First-principles data

DFT-r2SCAN gives Cs2BiVO4 (C2) (remark: doubtful) a hole mass (harmonic mean over directions) of 3.011 m_e.

DFT-HSE06 gives TiVO4 (P-42_1m) (-3% uniaxial strain parallel to [001]) a largest spin moment on one atom of 0.769 μB.

PET-OMat-S (machine-learned potential) gives Mn2CoPdSb2 (R3m) a volume of 18.2 Å³ per atom.

When unstrained CdTe (F-43m) is measured, the shear modulus is 13.9 GPa (polycrystal) and the Young's modulus is 36.5 GPa. When unstrained CdTe (zinc blende, F-43m) is measured, the C11 is 56.2 GPa (77 K) and the C12 is 36.5 GPa. When unstrained CdTe (zincblende, F-43m) is measured, the C44 is 19.94 GPa (298 K). DFT (LDA) gives zinc-blende cadmium telluride (cell parameters taken from HgTe) a shear modulus (Hill average) of 15.52 GPa, a Young's modulus (Hill average) of 41.61 GPa, an elastic constant C11 of 56.06 GPa, an elastic constant C12 of 37.21 GPa and an elastic constant C44 of 21.68 GPa.

vdW-DF-cx predicts that InOBr (Pmmn) (+4.5% uniaxial strain along [010], other dimensions held) has a lowest optical phonon at the zone centre (negative if imaginary) of 45.74 cm⁻¹.

PET-OMat-S (machine-learned potential) gives tungsten trioxide (WO3) (Pbca) (+1% uniaxial strain parallel to [001]) (remark: doubtful) an energy relative to the unstrained cell of 1.354 meV/atom and a uniaxial stress, positive in tension of 2.456 GPa.

RPBE predicts that CoNiGe2 (Pmc2_1) (remark: doubtful: it includes the strain energy of another functional's geometry) has a formation energy of -0.06 eV per atom.

DFT-PBEsol predicts that ordered Ta0.5Nb0.5As (Imm2) (-1% biaxial strain parallel to (001)) has a lowest optical phonon at the zone centre (negative if imaginary) of 134.8 cm⁻¹.

As measured, MnTe (P63/mmc) at ambient pressure has a volume of 25.70 Å³/atom (300 K, diffraction). MACE-MPA-0 (machine-learned potential) gives manganese telluride (MnTe) (I-4m2) (external pressure of 6 GPa) (remark: doubtful: it relaxed to a cell whose proportions differ from the given one's by over 8%) a volume of 27.8 Å³ per atom.

DFT-PBEsol gives WCrAl8 (C2/m) a density of states within about 0.2 eV of the Fermi level of 0.433 states/eV per atom, a spin polarisation near the Fermi level of 7.00 % and a largest spin moment on one atom of 0.869 μB.

revPBE gives Pt2Ge (P6_3/mmc) (cell parameters taken from Co2Ge) a density of states within about 0.2 eV of the Fermi level of 0.416 states/eV per atom.

DFT (LDA) gives TiVN2 (Pmm2) a density of states within about 0.2 eV of the Fermi level of 0.791 states/eV per atom and a mean Fermi velocity of 2.135 10⁵ m/s.